Formula & Space group & Case & Theory & Calculated band gap [eV] & experiment \\
\hline
Kr & Fm-3m & pressure: 1 GPa & r²SCAN+D3(BJ) & 8.14 & Kr (solid) at ambient pressure: band gap = 11.6 eV (between occupied and unoccupied single-particle bands) \\
Hg₅Se₄Te & P3m1 & -0.5% uniaxial strain parallel to [0001] & HSE03 & 0.00 & - \\
SrCaAg₂O₄ & P-1 & - & sX-LDA & 1.48 & - \\
ZnGaSbS & R3m & - & r2SCAN meta-GGA & 0.21 & - \\
Sr₄RhAg₃ & R-3m & - & HSE06 hybrid DFT & 0.00 & - \\
Sr2TeSe2 & I4/mmm & at 1 GPa & DFT (PBEsol) & 0.73 & - \\
Y₄Ni₂ZnGa & R-3m & - & HSEsol & 0.00 & - \\
Pb₄SSe₂Te & P2/m & pressure: 1.5 GPa & HSE06 hybrid DFT & 0.56 & - \\
NiPS3 & C2/m & - & HSEsol & 2.67 & band gap = 1.8 eV (monoclinic layered, single crystal, spectroscopic ellipsometry) \\
Ti₂MoSe₂Te₄ & P3m1 & constrained to the Ta₂MoSe₂Te₄ lattice & r2SCAN meta-GGA & 0.00 & - \\
PbF₄ & I-43m & pressure: 2 GPa & M11 & 6.59 & - \\
Ca2Co3Ag & R-3m & - & r²SCAN+rVV10 & 0.00 & - \\
Zn₂CdPb₄STe₆ & Cm & - & BLYP & 0.86 & - \\
Hg3Zn2Te5 & Cm & - & M06-HF & 5.47 & - \\
Rh₇Ag & Fm-3m & biaxially strained by -2.4% in the (001) plane & HSE06 hybrid DFT & 0.00 & - \\
In4Al2NAs5 & P3m1 & - & HSEsol & 0.00 & - \\